HSE12s predicts that Ta2W4Nb [R-3m, rhombohedral] has a calculated band gap Eg of 0.00 eV.

DD-RSH-CAM predicts that InGaAl2N4 [C2/m, monoclinic] (P = 2.5 GPa) has a calculated band gap Eg of 3.94 eV.

DFT (LDA) predicts that Cu2SiS2Te [Imm2, orthorhombic] (P = 12 GPa) has a calculated band gap Eg of 0.60 eV.

SCAN gives RbTlIn2Cl4 [P2/m, monoclinic] ((010)-plane biaxial strain: +3.6%) a calculated band gap Eg of 2.42 eV.

rVV10 predicts that MgZnHgCl6 [Cm, monoclinic] has a calculated band gap Eg of 2.26 eV.

HSE12 predicts that Mg2CdO3 [P-3m1, trigonal] (P = 6 GPa) has a calculated band gap Eg of 4.37 eV.

AM05 gives V3Mo2 [R-3m] (at 6 GPa) a calculated band gap Eg of 0.00 eV.

HSE06+D3 predicts that SiCl4 [I-43m] has a calculated band gap Eg of 7.23 eV.

DFT-PBEsol predicts that TiNbV4 [F-43m] (on the lattice of TiNbCr4) has a calculated band gap Eg of 0.00 eV.

hybrid DFT (HSE06) gives Mg2TeS [P-4m2, tetragonal] a calculated band gap Eg of 2.50 eV.

hybrid DFT (HSE06) gives NiTe2 (nickel ditelluride) [Pa-3, cubic] a calculated band gap Eg of 0.00 eV. As measured, NiTe2 (P-3m1) has a band gap of 0 eV (a metal, no gap).

MS1 gives Ag3AuS2 [R-3m, rhombohedral] a calculated band gap Eg of 1.90 eV.

hybrid DFT (HSE06) predicts that LiIn2SbTe2 [I-4m2, tetragonal] has a calculated band gap Eg of 1.11 eV.

DFT (r2SCAN) predicts that TiNb4 [R-3m, rhombohedral] has a calculated band gap Eg of 0.00 eV.

vdW-DF2 predicts that MgZn3Se2Te2 [P3m1, trigonal] ((0001)-plane biaxial strain: -1.2%) has a calculated band gap Eg of 0.26 eV.

hybrid DFT (HSE06) predicts that BeCd2ZnTe4 [R3m] has a calculated band gap Eg of 1.90 eV.